Calculated properties

formula  symmetry  theory  remark  result  experiment
Ti3WP2O12  R-3c  HSE06  -  calculated direct band gap 2.97 eV; density 3.54 g cm⁻³; signed distance to the hull of all other phases (positive above) 330 meV/atom  -
ordered ZnSn0.5Si0.5N2  Pmn21  HSE06  -  calculated direct band gap 2.59 eV; bandgap calculated with spin–orbit coupling (SOC) 2.59 eV  -
monoclinic GaAlO3  C2/m  HSE06  -  calculated direct band gap 5.55 eV  GaAlO3 (alloy, R-3c): band gap = 6.45 eV (film, XPS energy-loss onset)
CdCl2-type NiI2  R-3m  r²SCAN  -  calculated direct band gap 1.38 eV  NiI2 (P-3m1): band gap = 1.65 eV (film, 1 layer, 5 K, scanning tunnelling spectroscopy)
tin oxide SnO2  Pnma  HSE06  -  calculated direct band gap 3.08 eV; bandgap calculated with spin–orbit coupling (SOC) 3.08 eV  SnO2 (P42/mnm): band gap = 3.6 eV (300 K, optical); SnO2 (tetragonal): band gap = 3.6 eV (bulk value)
mercury beryllium sulfide Hg3BeS4  I-42m  HSE06  -  calculated direct band gap 1.38 eV; bandgap calculated with spin–orbit coupling (SOC) 1.37 eV  -
mercury gallium oxide HgGaO2  P2/m  r²SCANh  -  calculated direct band gap 0.59 eV; bandgap calculated with spin–orbit coupling (SOC) 0.66 eV; density 8.18 g cm⁻³; signed distance to the hull of all other phases (positive above) 73 meV/atom  -
calcium yttrium oxide Ca5Y2O8  C2/m  HSE06  -  calculated direct band gap 5.57 eV  -
LiCu4Cd10Ga5S20  P2  HSE06  -  calculated direct band gap 1.46 eV; bandgap calculated with spin–orbit coupling (SOC) 1.46 eV  -
LiZnGaAs2  P-4m2  r²SCAN+rVV10  -  calculated direct band gap 0.78 eV  -
magnesium vanadium oxide MgV2O4  I41/amd  r²SCAN  -  calculated direct band gap 0.75 eV  -
BaSnGe3O9  P-6c2  HSE06  -  calculated direct band gap 4.95 eV; bandgap calculated with spin–orbit coupling (SOC) 4.83 eV  -
Li2AcInSe4  Ama2  r²SCAN  -  calculated direct band gap 2.54 eV  -
calcium aluminum telluride CaAl2Te4  I422  HSE06  -  calculated direct band gap 2.17 eV  -
Gd3Sb5O12  I-43m  HSE06  -  calculated direct band gap 4.26 eV  -
TlHfO(AsO4)  Pna21  HSE06  -  calculated direct band gap 5.19 eV; bandgap calculated with spin–orbit coupling (SOC) 4.95 eV  -
BaMg4Te4S  P213  HSE06  -  calculated direct band gap 3.25 eV  -
Rb2Ba4Ti2O9  I4/m  HSE06  -  calculated direct band gap 4.81 eV  -
ordered MgTe0.0625Se0.75S0.1875  P63/mmc  HSE06  -  calculated direct band gap 3.25 eV  -
manganese vanadium selenide MnV2Se3  P63/mmc  HSE06  -  calculated direct band gap 2.67 eV; bandgap calculated with spin–orbit coupling (SOC) 2.63 eV  -
praseodymium protactinium oxide PrPaO4  I41/amd  HSE06  4f levels left out  calculated direct band gap 4.58 eV  -
barium platinum oxide Ba3PtO4  Cmm2  HSEsol  -  calculated direct band gap 1.22 eV; bandgap calculated with spin–orbit coupling (SOC) 1.09 eV; density 7.73 g cm⁻³; signed distance to the hull of all other phases (positive above) 46 meV/atom  -
Ca9In10Si12O48  F222  HSE06  -  calculated direct band gap 4.41 eV  -
ordered TiRu2Sn0.5Ge0.5  P4/mmm  HSE06  -  calculated direct band gap 0.74 eV; bandgap calculated with spin–orbit coupling (SOC) 0.71 eV  -